{"formula": "CoTi₂Ge₂", "sg": "#127", "case": "(100)-oriented surface, 6.1 Å film", "xc": "PET-OMat-S (machine-learned potential)", "surface energy γ [J/m2]": 1.5}
{"formula": "tetradymite-type Sb2SeTe2", "sg": "R-3m", "xc": "M06", "theoretical largest gap near EF [eV]": 1.203, "theoretical energy of the lowest unoccupied state relative to the highest occupied state [eV]": 1.203, "measured": "band gap 0.34 eV (296 K, optical transmission)"}